crystal	symmetry	case	functional	result	measured
La2TaSbO8	Cm	-	PBEsol	lattice constant a 14.64 Å; lattice constant b 3.959 Å; lattice constant c 5.594 Å; density 7.258 g/cm³; mean distance to the nearest neighbour 2.027 Å; β of the conventional cell 90.29 °	-
HfZrNi6	P-6m2	-	PBEsol	lattice constant a 5.217 Å; lattice constant c 4.242 Å; density 10.33 g/cm³; mean distance to the nearest neighbour 2.490 Å; shortest distance from Zr to its first shell of neighbours 2.610 Å; longest distance from Zr to its first shell of neighbours 2.657 Å	-
orthorhombic CoBaF₄	Cmc2₁	-0.5% (001) biaxial strain	r2SCAN	lattice constant a 4.166 Å; lattice constant b 14.36 Å; lattice constant c 5.924 Å; density 5.102 g/cm³; mean distance to the nearest neighbour 2.115 Å; shortest distance from Ba to its first shell of neighbours 2.632 Å	CoBaF4 (Cmc21): a = 4.21 Å (on the paper's own axes); unstrained CoBaF4 (Cmc21): density 4.98 g/cm³ (single crystal)
tetragonal MgNa₄Te₂Cl₂	I4/mmm	uniaxially strained by -0.75% along [110]	PBE	lattice constant a 5.872 Å; lattice constant c 13.75 Å; density 3.099 g/cm³; mean distance to the nearest neighbour 2.795 Å; shortest distance from Cl to its first shell of neighbours 2.597 Å; longest distance from Cl to its first shell of neighbours 2.978 Å	-
WNb3Se7Te	P3m1	+0.75% biaxial strain in the (0001) plane	r²SCAN+D3(BJ)	lattice constant a 3.467 Å; lattice constant c 26.06 Å; density 6.997 g/cm³; mean distance to the nearest neighbour 2.602 Å; shortest distance from Nb to its first shell of neighbours 2.570 Å; longest distance from Nb to its first shell of neighbours 2.787 Å	-
orthorhombic Ga₂Ca₅As₆	Pbam	-1.2% (100) biaxial strain	r2SCAN	lattice constant a 11.45 Å; lattice constant b 13.02 Å; lattice constant c 4.103 Å; density 4.286 g/cm³; mean distance to the nearest neighbour 2.675 Å; shortest distance from Ga to its first shell of neighbours 2.467 Å	Ga2Ca5As6 (Pbam): a = 11.357, b = 13.224, c = 4.138 Å (diffraction, on the paper's own axes); unstrained Ga2Ca5As6 (orthorhombic, Pbam): density 4.11 g/cm³ (directly measured)
trigonal Al₃In₃P₅As	P3m1	-	PBEsol	lattice constant a 4.021 Å; lattice constant c 19.91 Å; density 3.902 g/cm³; mean distance to the nearest neighbour 2.439 Å	-
Zr2SSe2Te	P3m1	-1% uniaxial strain along [1-100]	PBE+D3(BJ)	lattice constant a 3.657 Å; lattice constant c 25.34 Å; density 5.619 g/cm³; mean distance to the nearest neighbour 2.684 Å; shortest distance from Te to its first shell of neighbours 2.909 Å; longest distance from Te to its first shell of neighbours 2.931 Å	-
orthorhombic Nb₂TaHfC₄	Cmmm	-	r2SCAN	lattice constant a 6.382 Å; lattice constant b 9.030 Å; lattice constant c 3.187 Å; density 10.73 g/cm³; mean distance to the nearest neighbour 2.243 Å; shortest distance from Nb to its first shell of neighbours 2.255 Å	-
hexagonal Ni₁₂Tm₂As₇	P6̄	-	PBE	lattice constant a 9.332 Å; lattice constant c 3.813 Å	-
monoclinic AlP₂N₃	C2/m	+1% (001) biaxial strain	rev-vdW-DF2	lattice constant a 13.79 Å; lattice constant b 3.188 Å; lattice constant c 7.934 Å; density 2.948 g/cm³; mean distance to the nearest neighbour 1.720 Å; shortest distance from N to its first shell of neighbours 1.660 Å	-
hexagonal WMoP₂I₂	P6̄m2	pressurized to 4 GPa	PBE+D3(BJ)	lattice constant a 3.304 Å; lattice constant c 12.05 Å; density 8.683 g/cm³; mean distance to the nearest neighbour 2.598 Å; shortest distance from W to its first shell of neighbours 2.430 Å; longest distance from W to its first shell of neighbours 2.430 Å	-
tetragonal Ga₂AlYN₄	I4̄	uniaxially strained by -1.6% along [001]	r2SCAN	lattice constant a 4.723 Å; lattice constant c 9.025 Å; density 5.138 g/cm³; mean distance to the nearest neighbour 1.969 Å; shortest distance from N to its first shell of neighbours 1.915 Å; longest distance from N to its first shell of neighbours 2.218 Å	-
NaLiTa2O6	R3	+0.75% uniaxial strain along [0001]	PBE	lattice constant a 5.388 Å; lattice constant c 14.00 Å; density 6.906 g/cm³; mean distance to the nearest neighbour 1.999 Å; shortest distance from Na to its first shell of neighbours 2.322 Å; longest distance from Na to its first shell of neighbours 2.575 Å	-
rhombohedral CdGeO₃	R3̄c	+2% (0001) biaxial strain	PBEsol	lattice constant a 5.385 Å; lattice constant c 12.76 Å; density 7.247 g/cm³; mean distance to the nearest neighbour 1.997 Å; shortest distance from O to its first shell of neighbours 1.942 Å; longest distance from O to its first shell of neighbours 1.942 Å	unstrained CdGeO3 (diopside type, C2/c): density 5.7 g/cm³ (direct density measurement)
TiHfS₂Se₂	-	2D sheet, uniaxially strained by +2.4% along a shortest lattice vector	PBE	lattice constant a 3.687 Å; lattice constant b 6.198 Å; mean distance to the nearest neighbour 2.515 Å; height between the outermost atoms 2.997 Å; shortest distance from Se to its first shell of neighbours 2.557 Å; longest distance from Se to its first shell of neighbours 2.703 Å	-
orthorhombic Ti₂NbHfSi₄	Pmmm	pressurized to 5 GPa	PBEsol	lattice constant a 3.586 Å; lattice constant b 4.340 Å; lattice constant c 7.557 Å; density 6.769 g/cm³; mean distance to the nearest neighbour 2.592 Å; shortest distance from Hf to its first shell of neighbours 2.653 Å	-
Fe4PtPdNi2	Pmm2	-	PBEsol	lattice constant a 3.610 Å; lattice constant b 3.654 Å; lattice constant c 7.345 Å; density 11.01 g/cm³; mean distance to the nearest neighbour 2.555 Å; shortest distance from Ni to its first shell of neighbours 2.541 Å	-
orthorhombic MgSiN₂	-	+2.4% (010) biaxial strain	PBEsol	lattice constant a 5.403 Å; lattice constant b 6.349 Å; lattice constant c 5.114 Å; density 3.045 g/cm³; mean distance to the nearest neighbour 1.837 Å; shortest distance from Si to its first shell of neighbours 1.746 Å	MgSiN2 (Pna21): a = 5.272, b = 6.473, c = 4.986 Å (300 K, time-of-flight neutron powder diffraction, on the paper's own axes); unstrained MgSiN2 (Pna21): density 3.12 g/cm³ (X-ray density, X-ray powder diffraction)
monoclinic AlNb₄SiC₂	Pm	pressurized to 20 GPa	PBEsol	lattice constant a 4.641 Å; lattice constant b 2.997 Å; lattice constant c 7.380 Å; density 7.364 g/cm³; mean distance to the nearest neighbour 2.171 Å	-
mu-Fe₆Ta₇	-	-	PBEsol	lattice constant a 4.891 Å; lattice constant c 26.60 Å; density 14.48 g/cm³; mean distance to the nearest neighbour 2.540 Å; shortest distance from Ta to its first shell of neighbours 2.526 Å; longest distance from Ta to its first shell of neighbours 3.118 Å	-
orthorhombic Cd₃SeTe₂	Imm2	+0.75% (001) biaxial strain	PBEsol	lattice constant a 4.536 Å; lattice constant b 13.60 Å; lattice constant c 6.274 Å; density 5.762 g/cm³; mean distance to the nearest neighbour 2.702 Å; shortest distance from Se to its first shell of neighbours 2.644 Å	-
AlB2-type HoB₂	-	-1% (0001) biaxial strain	PBE	lattice constant a 3.230 Å; lattice constant c 3.872 Å; density 8.852 g/cm³; mean distance to the nearest neighbour 2.139 Å; shortest distance from B to its first shell of neighbours 1.865 Å; longest distance from B to its first shell of neighbours 1.865 Å	unstrained HoB2 (P6/mmm): a = 3.283, c = 3.815 Å (polycrystal, powder X-ray diffraction); unstrained HoB2 (hexagonal, P6/mmm): density 8.72 g/cm³
δ3-MoN	-	uniaxially strained by +1.5% along [0001]	PBE	lattice constant a 5.720 Å; lattice constant c 5.757 Å; density 8.955 g/cm³; mean distance to the nearest neighbour 2.156 Å; shortest distance from N to its first shell of neighbours 2.138 Å; longest distance from N to its first shell of neighbours 2.244 Å	unstrained MoN (hexagonal delta, P63mc): a = 5.742, c = 5.619 Å (powder XRD); unstrained MoN (phase not stated): density 9180 kg/m³
monoclinic Al₂GaIn₃N₆	Cm	-2.4% (001) biaxial strain	PBEsol	lattice constant a 11.94 Å; lattice constant b 3.238 Å; lattice constant c 8.087 Å; density 6.054 g/cm³; mean distance to the nearest neighbour 1.966 Å; shortest distance from In to its first shell of neighbours 2.066 Å	-
trigonal GeBi₃SbTe₇	P3m1	-3% (0001) biaxial strain	rev-vdW-DF2	lattice constant a 4.236 Å; lattice constant c 24.73 Å; density 7.405 g/cm³; mean distance to the nearest neighbour 3.035 Å; shortest distance from Bi to its first shell of neighbours 3.050 Å; longest distance from Bi to its first shell of neighbours 3.255 Å	-
orthorhombic AlGa₂As₃	Imm2	-1% (001) biaxial strain	PBEsol	lattice constant a 3.971 Å; lattice constant b 11.91 Å; lattice constant c 5.718 Å; density 4.806 g/cm³; mean distance to the nearest neighbour 2.444 Å; shortest distance from As to its first shell of neighbours 2.443 Å	-
Sn4S7Se	R3m	-	PBEsol	lattice constant a 7.394 Å; lattice constant c 17.90 Å; density 4.574 g/cm³; mean distance to the nearest neighbour 2.583 Å; shortest distance from Se to its first shell of neighbours 2.689 Å; longest distance from Se to its first shell of neighbours 2.689 Å	-
monoclinic Mo₃WS₆Se₂	Pm	-	r²SCAN+D3(BJ)	lattice constant a 5.541 Å; lattice constant b 3.203 Å; lattice constant c 12.54 Å; density 6.133 g/cm³; mean distance to the nearest neighbour 2.419 Å; β of the conventional cell 90.02 °	-
trigonal V₅ZrCN₅	P3m1	+2% (0001) biaxial strain	r2SCAN	lattice constant a 2.905 Å; lattice constant c 15.54 Å; density 6.260 g/cm³; mean distance to the nearest neighbour 2.087 Å; shortest distance from N to its first shell of neighbours 2.061 Å; longest distance from N to its first shell of neighbours 2.484 Å	-
tetragonal SnHfS₄	I4̄m2	-	r2SCAN	lattice constant a 4.995 Å; lattice constant c 12.18 Å; density 4.650 g/cm³; mean distance to the nearest neighbour 2.511 Å	-
orthorhombic SiGe	Imm2	-0.75% (100) biaxial strain	PBEsol	lattice constant a 3.954 Å; lattice constant b 11.69 Å; lattice constant c 5.507 Å; density 3.944 g/cm³; mean distance to the nearest neighbour 2.367 Å; shortest distance from Ge to its first shell of neighbours 2.393 Å	-